DFT results

When delta-AuSn is calculated with vdW-DF2, the density of states N(E) averaged over approximately EF ± 0.2 eV is 0.415 states/eV per atom and the mean carrier speed at the Fermi energy is 10.03 10⁵ m/s.

We ran r²SCAN+rVV10 on Mo1 S2 Se2 W1 (space group Cm) and found that its calculated bandgap is 1.0 eV. Experiment gives Mo1 S2 Se2 W1 (alloy, P63/mmc) an optical gap of 1.74 eV (nanostructure, UV-Vis absorbance).